formula; symmetry; measured; theory; remark; ΔH_f [eV/atom]
Ti2N; P-31m; Ti2N (P42/mnm): formation enthalpy -397.4 kJ/mol (handbook value quoted as experimental); PBEsol; -; -1.4
rhombohedral InSb2Se; No. 160; -; SevenNet-l3i5 (machine-learned potential); doubtful: it includes the strain energy of another functional's geometry; -0.2
triclinic ordered Hf2.5Ti1.5CN2; No. 1; -; PBEsol; -; -1.4
tetragonal TiNbWAl; No. 99; -; rev-vdW-DF2; doubtful: it includes the strain energy of another functional's geometry; -0.2
hexagonal K2NaBi; No. 194; -; LDA; doubtful: it includes the strain energy of another functional's geometry; -0.4
FeAuSb4; P21/c; -; r2SCAN; -; 0.1
orthorhombic ordered In0.2Ga0.8Sb; No. 44; -; r²SCAN+D4; doubtful: it includes the strain energy of another functional's geometry; -0.2
tetragonal BeCdSnSiP4; No. 82; -; MS2; -; -0.2
tetragonal CaIrSn3; No. 107; -; r2SCAN; -; -0.4
orthorhombic Ta2NbRu3GeSi2; No. 38; -; AM05; doubtful: it includes the strain energy of another functional's geometry; -0.6
monoclinic CsInBr2; No. 15; -; LAK; doubtful: it includes the strain energy of another functional's geometry; -1.6
monoclinic Pb2SnTeSe2; No. 8; -; HSE06; -; -0.5
Hf2Pt3S7Se3; Cm; -; PET-OMat-S+D3(BJ) (machine-learned potential); -; -0.8
monoclinic Ta2CrFeRu2; No. 12; -; SevenNet-l3i5 (machine-learned potential); -; -0.2
hexagonal LuCuAl; No. 189; -; HSE06; doubtful: it includes the strain energy of another functional's geometry; -0.5
Ag4Pt5; I4/mmm; -; r²SCAN+rVV10; doubtful: it includes the strain energy of another functional's geometry; 0.0
monoclinic K2PbSeTe; No. 11; -; r2SCAN; -; -1.0
monoclinic ordered Cs1.5K0.5AgSb; No. 6; -; r²SCAN+SOC; -; -0.5
hexagonal Ta4C2SbAs; No. 187; -; r²SCAN+SOC; doubtful: it includes the strain energy of another functional's geometry; -0.5
TiTa; Cmmm; -; SevenNet-0 (machine-learned potential); -; 0.0
Sr6NiPt; P312; -; PBEsol; -; -0.2
hexagonal Y3FeAl3Sn2; No. 189; -; HSE06; doubtful: it includes the strain energy of another functional's geometry; -0.5
GdTe3; Cmcm; formation enthalpy -385.9 kJ/mol (298 K, EMF of concentration cells against a GdTe electrode); r²SCAN+D3(BJ); doubtful: it includes the strain energy of another functional's geometry; -1.1
triclinic NaScAsPO7; No. 1; -; HSE06; -; -2.4